HISS predicts that a S atom occupying a Te lattice site (S_Te) (site 4 of 4) in VMo3Se4Te4 (P3m1) (dopant: S, 8.33%) has a calculated largest energy gap near the Fermi level of 0.412 eV, a calculated E_gap (HOMO-LUMO) of 0.412 eV, a net spin magnetic moment per cell of 3 Bohr magnetons and a maximum site-projected spin moment of 1.461 Bohr magnetons. r2SCAN0 predicts that Ba2OFAt (C2/m) has a calculated largest energy gap near the Fermi level of 4.962 eV and a calculated E_gap (HOMO-LUMO) of 4.962 eV. r2SCAN predicts that tetradymite-type Sb2SeTe2 has a calculated largest energy gap near the Fermi level of 0.219 eV and a calculated E_gap (HOMO-LUMO) of 0.219 eV. Experiment gives Sb2SeTe2 (R-3m) a band gap of 0.34 eV (296 K, optical transmission). HSE06 gives a Zn atom occupying an Au lattice site (Zn_Au) in AuFr4Br3 (Cmmm) (substituted fraction x = 1/4) a calculated largest energy gap near the Fermi level of 2.916 eV, a calculated E_gap (HOMO-LUMO) of 0.449 eV, a net spin magnetic moment per cell of 1 Bohr magnetons and a maximum site-projected spin moment of 0.351 Bohr magnetons. HSE06 predicts that a neutral As-site vacancy (V_As) (site 3 of 3) in Al6InP4As3 (R3m) (simulation box of 42 atoms) has a calculated largest energy gap near the Fermi level of 0.556 eV and a calculated E_gap (HOMO-LUMO) of 0.000 eV. r2SCAN+SOC gives Zn4HgMgTe6 (P3m1) a calculated largest energy gap near the Fermi level of 0.741 eV and a calculated E_gap (HOMO-LUMO) of 0.741 eV. r2SCAN gives AlGa5N6 (Pm) a calculated largest energy gap near the Fermi level of 2.512 eV and a calculated E_gap (HOMO-LUMO) of 2.512 eV. HSE12s predicts that a neutral S vacancy (site 1 of 2) in GaAlS3 (R32) (70-atom cell) has a calculated largest energy gap near the Fermi level of 2.032 eV and a calculated E_gap (HOMO-LUMO) of 2.032 eV. r2SCAN gives As substituting for Te (next to 6 Li and 3 Na) in NaLiTe (P-62m) (1 in 9) a calculated largest energy gap near the Fermi level of 2.745 eV and a calculated E_gap (HOMO-LUMO) of 0.000 eV. HSE06 gives CsCaP (P4/nmm) a calculated largest energy gap near the Fermi level of 2.401 eV and a calculated E_gap (HOMO-LUMO) of 2.401 eV. r2SCANh gives a neutral O-site vacancy (V_O) (next to 2 Hf and 1 Nb) in NbHf2TiO8 (Cmmm) (simulation box of 24 atoms) (remark: doubtful: the cell's symmetry or starting geometry may have kept it from a lower structure) a calculated largest energy gap near the Fermi level of 2.161 eV, a calculated E_gap (HOMO-LUMO) of 0.261 eV and a maximum site-projected spin moment of 0.521 Bohr magnetons. HSE06+D3(BJ) predicts that SnSe5 (C2/m) has a calculated largest energy gap near the Fermi level of 0.781 eV and a calculated E_gap (HOMO-LUMO) of 0.781 eV. HSE06 gives a neutral Zn vacancy in Zn2PBr (I-42d) (32-atom cell) a calculated largest energy gap near the Fermi level of 2.660 eV and a calculated E_gap (HOMO-LUMO) of 2.660 eV. HSE06 predicts that an Au atom occupying a Pb lattice site (Au_Pb) (site 1 of 4) in Pb7S5Se2 (P-1) (substituted fraction x = 1/14) has a calculated largest energy gap near the Fermi level of 0.889 eV and a calculated E_gap (HOMO-LUMO) of 0.000 eV. PBEsol gives a Bi atom occupying an Y lattice site (Bi_Y) (site 2 of 2) in SnMnY2O6 (R3) (substituted fraction x = 1/8) a calculated largest energy gap near the Fermi level of 1.006 eV and a calculated E_gap (HOMO-LUMO) of 1.006 eV. SOGGA gives neutral As on the Cu site (As_Cu) in Cu2K4AsSb (Amm2) (simulation box of 32 atoms) a calculated largest energy gap near the Fermi level of 0.464 eV and a calculated E_gap (HOMO-LUMO) of 0.464 eV. HSE06 gives BaI2O6 (C2/c) a calculated largest energy gap near the Fermi level of 5.013 eV and a calculated E_gap (HOMO-LUMO) of 5.013 eV. AM05 gives a Cd atom occupying an Y lattice site (Cd_Y) (site 1 of 2) in hexagonal GaYO3 (P6_3cm) (substituted fraction x = 1/6) a calculated largest energy gap near the Fermi level of 2.643 eV and a calculated E_gap (HOMO-LUMO) of 0.000 eV. r2SCAN+D3(BJ) gives a neutral Cs-site vacancy (v_Cs) in cubic perovskite VCsF3 (simulation box of 40 atoms) a calculated largest energy gap near the Fermi level of 2.700 eV and a calculated E_gap (HOMO-LUMO) of 0.000 eV. DD-RSH-CAM gives a neutral H interstitial in BaCu2GeS4 (P3121) (24-atom cell) a calculated largest energy gap near the Fermi level of 1.498 eV, a net spin magnetic moment per cell of 1 Bohr magnetons and a maximum site-projected spin moment of 0.276 Bohr magnetons. When undoped BaCu2GeS4 (P3121) is measured, the band gap is 2.47 eV (powder). SOGGA11-X gives delafossite CuYO2 (R-3m) a calculated largest energy gap near the Fermi level of 6.137 eV and a calculated E_gap (HOMO-LUMO) of 6.137 eV. In experiments on CuYO2 (phase not stated), the optical gap is 3.5 eV. HSEsol predicts that Ga4GeSb2Te (I-42m) has a calculated largest energy gap near the Fermi level of 0.765 eV and a calculated E_gap (HOMO-LUMO) of 0.765 eV. HSE06 predicts that a P atom occupying a Se lattice site (P_Se) (site 1 of 5) in Cd8Se5Te3 (Pm) (substituted fraction x = 1/10) has a calculated largest energy gap near the Fermi level of 1.109 eV and a calculated E_gap (HOMO-LUMO) of 0.000 eV. HSE06 predicts that Ga6InSb7 (R3m) has a calculated largest energy gap near the Fermi level of 0.431 eV and a calculated E_gap (HOMO-LUMO) of 0.431 eV.